First-principles data

formula; symmetry; measured; theory; elastic shear modulus [GPa]; Young's modulus [GPa]; Poisson ratio; ρ [g/cm^3]; K [GPa]; Ranganathan–Ostoja-Starzewski anisotropy index
CH5NaO6P2; P21/c; -; r2SCAN+rVV10; 19.0; 46.5; 0.23; 2.19; 26.7; 0.91
ZrPt5Si; P4/mmm; -; r2SCAN; 88.1; 235; 0.33; 16.3; 236; 0.39
La2Pd9Au; P4/mmm; -; r2SCAN; 39.7; 108; 0.36; 11.3; 130; 0.38
Y2MgMnC; P4/mmm; -; r2SCAN; 57.8; 138; 0.20; 4.40; 75.9; 0.44
Ti8Al4CO3; P-3m1; -; r2SCAN; 103; 255; 0.23; 4.37; 160; 0.08
LiI; P63/mmc; "LiI (Fm-3m): bulk modulus 17.1 GPa (ultrasonics); LiI (NaCl structure, Fm-3m): Young's modulus 27.45 GPa (polycrystal, 298 K, Voigt-Reuss-Hill average of single-crystal constants, from single-crystal elastic constants), density 4.061 g/cm³ (298 K, X-ray density, X-ray diffraction); LiI (rock salt, Fm-3m): shear modulus 10.89 GPa (single crystal, 295 K, Hill average of single-crystal constants, ultrasonic pulse), Poisson's ratio 0.261 (single crystal, 295 K, Hill average of single-crystal constants, ultrasonic pulse)"; r2SCAN+rVV10; 13.4; 33.6; 0.26; 4.21; 23.0; 0.20
Ni6AlSi; P4/mmm; -; r2SCAN; 112; 288; 0.28; 7.92; 220; 0.58
Y2Cu2O2TeS; P4mm; -; r2SCAN; 37.7; 99.2; 0.32; 6.11; 88.6; 1.0
Zr2V3Rh; R-3m; -; r2SCAN; 62.3; 167; 0.34; 7.36; 172; 0.16
BiNb2O6; C2/m; -; r2SCAN; 51.7; 136; 0.32; 6.37; 124; 0.95
NASICON-type KHf2(PO4)3; -; density 4.4 g/cm³ (single crystal, directly measured density); r2SCAN; 53.5; 141; 0.32; 4.30; 129; 0.69
Sr3Ir2Zn4; C2/m; -; r2SCAN; 18.7; 49.9; 0.34; 7.17; 49.7; 1.1
Ca2Ni3CuGa4; P-4m2; -; r2SCAN; 21.5; 60.1; 0.39; 5.96; 93.9; 1.7
BaSeO3; Pnma; -; r2SCAN; 26.1; 66.6; 0.27; 5.02; 48.3; 0.36
Nb2SnC MAX phase; -; Young's modulus 216 GPa (211 MAX phase), density 8.4 g/cm³ (theoretical density from lattice parameters), bulk modulus 180 GPa (211 MAX phase, hexagonal, powder, 300 K, high-pressure synchrotron XRD in DAC); r2SCAN; 83.5; 215; 0.29; 8.26; 170; 0.24
Pt2Se3S; P-3m1; -; r2SCAN+rVV10; 31.1; 76.2; 0.23; 8.82; 24.1; 6.4
AgCrTiS4; P2/m; -; r2SCAN; 23.0; 61.4; 0.34; 4.18; 60.4; 4.1
La4Rh4O11; Pm; -; r2SCAN; 61.2; 164; 0.34; 7.70; 170; 1.1
C26H22N2O10S2; P-1; -; r2SCAN+rVV10; 5.6; 15.2; 0.36; 1.65; 15.8; 4.7
FeCo7; Cmmm; -; r2SCAN; 91.4; 239; 0.31; 8.88; 207; 2.4
AgN3O4; Pbca; -; r2SCAN; 7.0; 19.0; 0.36; 3.61; 16.7; 1.8
AgTeSe3; C2/m; -; r2SCAN+rVV10; 8.7; 24.0; 0.38; 6.17; 31.4; 14
Sc3Ni4; R-3; -; r2SCAN; 30.6; 84.4; 0.38; 5.89; 117; 0.35
BiGaV2O8; P-3m1; -; r2SCAN; 34.2; 93.2; 0.36; 5.10; 114; 0.72
Cu6InSn; Pmm2; -; r2SCAN; 44.5; 119; 0.34; 9.17; 123; 0.28
GdSi; Pnma; density 6.976 g/cm³ (X-ray); r2SCAN; 65.0; 157; 0.21; 6.89; 88.7; 0.21
GaPO3Se; P1; -; r2SCAN; 21.0; 50.7; 0.20; 3.55; 26.9; 1.5
CaScAl2; P4/mmm; -; r2SCAN; 32.8; 82.1; 0.25; 2.61; 54.5; 6.4
Zn3Ga8; Pm-3m; -; r2SCAN; 28.2; 73.9; 0.31; 6.30; 65.1; 0.02
ZrCuAg2; Pmm2; -; r2SCAN; 33.5; 91.4; 0.36; 8.94; 112; 2.9
Ba3Sc2O5Se; P4/mmm; -; r2SCAN; 46.3; 117; 0.27; 5.47; 80.4; 0.58
PdCu8; I4/mmm; -; r2SCAN; 58.6; 157; 0.34; 9.57; 167; 1.6